DFT results

[DFT (PBEsol)] 4H-SiC [P63mc], -2.4% uniaxial strain along [0001]: frequency of the lowest Γ-point optical mode (negative values denote imaginary frequencies) = 188.4 cm⁻¹, average ε∞ = 7.165 [measured: unstrained SiC (4-layer polytype, P63mc): electronic permittivity 6.56 (in the basal plane, long-wavelength limit of Cauchy fit to measured indices)]
[DFT (PBEsol)] HfWO5 [Cm]: shortest bond length from W to its first coordination sphere = 1.782 angstrom, distance from tungsten to the furthest atom in its first coordination sphere = 2.123 angstrom
[SevenNet-0 (machine-learned potential)] A15 PtV3, biaxially strained by +3% in the (110) plane: cell volume per atom = 14 Å3/atom [measured: unstrained PtV3 (Pm-3n): volume 13.89 Å³/atom (diffraction)]
[PET-OMat-S (machine-learned potential)] Al4Ni3Ag [P4/mmm, tetragonal]: cell volume per atom = 13 Å3/atom
[PBEsol+U] Pb2ZrTiO6 [Imm2]: cell volume per atom = 13 Å3/atom
[DFT (PBE)] HfSnO4 [P2/c], -1.2% biaxial strain in the (010) plane: length of lattice vector a = 5.614 angstrom, b-axis length = 5.762 angstrom, c-axis lattice parameter = 5.952 angstrom, ρ = 7.094 g/cc, average nearest-neighbor distance = 2.063 angstrom, shortest bond length from Hf to its first coordination sphere = 2.052 angstrom
[r2SCAN meta-GGA] ordered CdS0.6Se0.4 [R3m, rhombohedral] (remark: doubtful: it includes the strain energy of another functional's geometry): E_form = -0.8 eV atom⁻¹
[PW91] ordered Mg0.5Zn0.5HfO3 [R3, rhombohedral], biaxially strained by -2.4% in the (0001) plane: calculated E_gap = 4.8 eV
[DFT (PBEsol)] rutile TiO2 [P42/mnm, tetragonal], biaxially strained by +1% in the (001) plane: cell volume per atom = 10 Å3/atom [measured: unstrained TiO2 (P42/mnm): volume 10.40 Å³/atom (diffraction)]
[DFT (PBE)] Co3DyCaAs4 [I4/mmm, tetragonal]: E_form = -0.7 eV atom⁻¹
[rSCAN] AlCuO2 [I-42d, tetragonal] (remark: doubtful: it includes the strain energy of another functional's geometry): E_form = -2.1 eV atom⁻¹
[r2SCAN meta-GGA] Pt2Si3C3Sn2 [P3m1]: N(E) within ~0.2 eV of EF = 0.261 states/eV per atom